MgGa2GeN4 (I-42m)
functional: DFT-HSE06
calculated minimum direct band gap: 3.40 eV
calculated band gap with SOC: 3.40 eV

Ga2AlN3 (#36), (100) surface
functional: r2SCAN+rVV10
ionisation energy I at the semilocal level: 6.29 eV
electron affinity (semilocal DFT): 3.11 eV

BaGeO3 (P63/mmc)
functional: r2SCAN+rVV10
V/N: 14 Å^3/atom

La11In8Ga12HfO48 (#22), non-spin-polarized
functional: r2SCANh
V/N: 13 Å^3/atom

Fe4CoGa2 (R-3m), (11-20) surface
functional: DFT-r2SCAN
γ_surf: 1.9 J m-2

Cs2Cd3Te4 (#72), (001) surface
functional: r2SCAN+rVV10
γ_surf: 0.3 J m-2

ErPtAs (#194)
functional: DFT-r2SCAN
V/N: 20 Å^3/atom

Ti4AlSi7 (#119)
functional: DFT-r2SCAN
density ρ: 4.00 g cm⁻³
signed distance to the hull of all other phases (positive above): -9 meV per atom
cohesive energy: 5.14 eV atom⁻¹
Fermi-level density of states: 0.27 per eV per atom

Ru3Ir5 (#119), (114) surface
functional: the study of adsorption in BEEF-vdW (on RPBE's structures)
BEEF-vdW ensemble uncertainty in the H adsorption energy: 0.07 eV
BEEF-vdW ensemble uncertainty in the S adsorption energy: 0.18 eV
BEEF-vdW ensemble uncertainty in the adsorption energy difference between H and S: 0.15 eV

Sr5Sn2Bi (#140), (102) surface
functional: DFT-PBEsol
workfunction: 2.9 eV

Sr3Bi2Se6 (R-3m)
functional: DFT-r2SCAN
density ρ: 5.70 g cm⁻³
signed distance to the hull of all other phases (positive above): 28 meV per atom
cohesive energy: 3.75 eV atom⁻¹

β-GaSe
functional: optB88-vdW
V/N: 26 Å^3/atom
expt.: volume 24.24 Å³/atom (diffraction)

tetragonal GdNbO4
functional: DFT-HSE06
calculated VBM–CBM gap: 5.5 eV
expt.: GdNbO4 (monoclinic fergusonite, C2/c): band gap 4.93 eV (powder, UV-vis diffuse reflectance)

Ba3HfTa4O15 (#7)
functional: DFT-r2SCAN
net magnetization: 0.0 μB per atom

Cu3SbTe4 (#121), (112) surface
functional: DFT-r2SCAN
E_ads of OH (r2SCAN): 0.45 eV
E_ads of OOH (r2SCAN): 3.88 eV
E_ads(OH) − E_ads(OOH) (r2SCAN): -3.431 eV

CaTiN2 (#129)
functional: DFT-r2SCAN
density ρ: 3.58 g cm⁻³
signed distance to the hull of all other phases (positive above): -91 meV per atom
cohesive energy: 5.72 eV atom⁻¹